First-principles data

At the SevenNet-l3i5 (machine-learned potential) level, NbVN2 (Pmm2) (+1.6% biaxial strain in the (001) plane) shows a volume of 10.2 A^3/atom.
According to PET-OMat-S (machine-learned potential), Fe₃AlSi (Pm3̄m) has a volume of 14.3 A^3/atom.
At the PET-OMat-S (machine-learned potential) level, InGa2Al3P6 (Pm) (+1% biaxial strain in the (010) plane) shows a volume of 22.0 A^3/atom.
At the PET-OMat-S (machine-learned potential) level, C3Si3N8 (Pm) shows a volume of 8.4 A^3/atom.
According to DFT (PBEsol), Ti₃SiGe₄ (P4̄3m) has a volume of 23.7 A^3/atom.
According to r2SCAN meta-GGA, Ge₃C₂S₂ (P3) (+3% (0001) biaxial strain) has a volume of 20.6 A^3/atom.
According to DFT (PBEsol), rock-salt YN (Fm-3m) has a volume of 14.3 A^3/atom. Experiment gives it a volume of 14.65 Å³/atom (diffraction).
At the DFT (PBE) level, kalsilite (KAlSiO₄) (P6₃) (-1% (0001) biaxial strain) shows a volume of 14.7 A^3/atom. As measured, unstrained KAlSiO4 (P63) has a volume of 14.32 Å³/atom (diffraction).
At the DFT (PBEsol) level, TiSn₃O₈ (I4̄2m) shows a volume of 11.0 A^3/atom.
At the PET-OMat-S (machine-learned potential) level, Bi₂RuFeO₆ (Pmm2) (remark: doubtful: it relaxed to a cell whose proportions differ from the given one's by over 8%) shows a volume of 14.7 A^3/atom.
At the PBEsol+D3(BJ) level, wurtzite InN (+3% [0001] uniaxial strain) shows a volume of 15.3 A^3/atom. In experiments on unstrained InN (P63mc), the volume is 15.39 Å³/atom (diffraction).
At the EAM (force field) level, 3C-Ag (+1.2% [110] uniaxial strain) shows a volume of 17.2 A^3/atom. In experiments on unstrained Ag (Fm-3m), the volume is 16.87 Å³/atom (diffraction).
According to GFN1-xTB (tight binding), W₂SSe₃ (P6̄m2) has a volume of 18.3 A^3/atom.
At the DFT (PBEsol) level, Ta3VS10 (Pm) (at 5 GPa) shows a volume of 21.3 A^3/atom.
According to DFT (PBE), WAl (R3̄m) has a volume of 15.8 A^3/atom.
According to PET-MAD-S 1.6+D3(BJ) (machine-learned potential), MoSeS (P3̄m1) has a volume of 19.2 A^3/atom.
At the r2SCAN meta-GGA level, LaFeSi (P4/nmm) (under 15 GPa) shows a volume of 17.0 A^3/atom.
At the optB88-vdW level, TaTi₂VSi₄ (Pmm2) shows a volume of 14.8 A^3/atom.
According to DFT-LDA, InGa₃N₃Sb (P3m1) (-1.6% (0001) biaxial strain) has a volume of 14.7 A^3/atom.
At the DFT (PBEsol) level, Ga₄NP₂As (Amm2) (under 8 GPa) shows a volume of 17.0 A^3/atom.
According to DFT (PBEsol), WC (P6₃mc) has a volume of 12.4 A^3/atom. Experimentally, WC (P-6m2) has a volume of 10.32 Å³/atom (diffraction).
At the PET-MAD-S 1.6 (machine-learned potential) level, Na2CO3 (C2/m) (+2% biaxial strain in the (010) plane) shows a volume of 11.5 A^3/atom. Experimentally, unstrained Na2CO3 (C2/m) has a volume of 11.56 Å³/atom (295 K, diffraction).
According to PW91, BiAlO₃ (R3m) (+0.75% [112̄0] uniaxial strain) has a volume of 11.5 A^3/atom.
According to PBE+U, CaCoC₂O₆ (R3̄) has a volume of 11.1 A^3/atom.